Within r2SCAN meta-GGA, a CsK2B6O10Br(1 0 0) slab (Cm, no. 8) (remark: perhaps lowered by a distortion) is found to have an E_surf of 0.79 J/m^2. WMoO6 (P2_1/m, no. 11) was studied in r²SCAN+rVV10, where its E_form equals -2.13 eV per atom. CsMo6O16F5 (C2, no. 5) was studied in HSE06+D3, where its E_form equals -2.00 eV per atom. Within r²SCAN+U, a CaTi2O4(1 3 0) slab (Cmcm, no. 63) is found to have an adsorption energy of H2O at a cation site of -0.82 eV, an adsorption energy of NH3 at a cation site of -0.74 eV and a ΔΔE_ads(H2O − NH3) at a metal/metalloid ion site of -0.08 eV. Within r²SCAN+rVV10, Mg5Bi2Te2 (P-4m2, no. 115) is found to have an E_form of -0.61 eV per atom. Gd12Al12O35 (Pm, no. 6) was studied in r2SCAN meta-GGA, where its shear modulus μ equals 119 GPa and its elastic modulus equals 298 GPa. Within HSE06 hybrid DFT, Ca2Pb2Mg2WTeO12 (P1) is found to have a computed minimum vertical gap between the valence and conduction bands of 4.06 eV. WPtAg (R-3m, no. 166) was studied in r2SCAN meta-GGA, where its net spin moment equals 0.00 Bohr magnetons per atom. Within HSE06, as a correction to r²SCAN, the (107) surface of Cs2Rb6K6Si4Te3F24 (I4mm) (remark: about 0.5 eV more on a face of like energy) is found to have an electron affinity (EA) from the HSE06 hybrid functional of 0.38 eV and an IP (HSE06, most stable facet) of 3.32 eV. A neutral Pd vacancy in Heusler ScPd2Sn (Fm-3m) was studied in r²SCAN with the RPA's correction, where its palladium vacancy energy E_vac with the random-phase approximation (RPA) correction equals 1.39 eV. BiP9 (P2_1/m, no. 11) was studied in r2SCAN meta-GGA, where its E_form equals 0.00 eV per atom. RaGeSi5N8 (Cm, no. 8) (start: r²SCAN) was studied in GW (G0W0 from r²SCAN), where its computed VBM–CBM gap equals 5.34 eV. Within r2SCAN meta-GGA, a TiNiPt3Zn3(0 0 1) slab (Pm, no. 6) (slab: large) is found to have a H adsorption energy (r2SCAN) of -0.29 eV, a S adsorption energy (r2SCAN) of -0.99 eV and a r2SCAN adsorption energy of H relative to that of S of 0.70 eV. Within r2SCAN meta-GGA, Sc15VRu8OsPt7 (Cm, no. 8) is found to have a volume of 16.6 A^3/atom. Within HSE06 hybrid DFT, 3C-aluminum nitride is found to have a computed minimum vertical gap between the valence and conduction bands of 5.55 eV. In the lab, AlN (F-43m) shows a smallest direct gap of 5.93 eV (film, spectroscopic ellipsometry). a Cd2SnS4(0 0 1) slab (I-4, no. 82) was studied in HSE06, as a correction to r²SCAN+rVV10, where its IP (HSE06, most stable facet) equals 6.46 eV and its electron affinity (EA) from the HSE06 hybrid functional equals 4.00 eV. Bi2In3O8 (C2/m) was studied in r2SCAN meta-GGA (remark: the magnetic order is undecided), where its net spin moment equals 0.05 Bohr magnetons per atom. a NaHf2N3(0001) slab (P6_3/mmc, no. 194) was studied in r2SCAN meta-GGA, where its E_surf equals 0.64 J/m^2. LiCu3Sn2O6 (C2/m, no. 12) was studied in r2SCAN meta-GGA, where its net spin moment equals 0.00 Bohr magnetons per atom. Sr5GdYAl(BNO2)(BO3)5 (P1, no. 1) was studied in HSE06 hybrid DFT, where its computed VBM–CBM gap equals 5.20 eV. In3Ga3As2Se6 (Pm, no. 6) was studied in r²SCAN+rVV10, where its volume equals 26.7 A^3/atom. Within r²SCAN+rVV10, sodium gallate (NaGaO2) (Pnma, no. 62) is found to have a density of 4.86 g/cm3, a decomposition energy ΔEd (compound minus competing phases) of 120 meV/atom and a cohesive energy of 4.45 eV per atom. Experiment gives NaGaO2 (β-NaFeO2 type, Pna21) a density of 3.91 g/cm³. The (10-11) surface of AgSbO3 (R-3c) (slab: large) was studied in the study of adsorption in HSE06 (starting from r²SCAN's structures), where its OH adsorption energy (HSE06) equals 0.71 eV. a Hf5Sb4(11-20) slab (P6_3/mcm, no. 193) was studied in r2SCAN meta-GGA, where its workfunction equals 3.70 eV.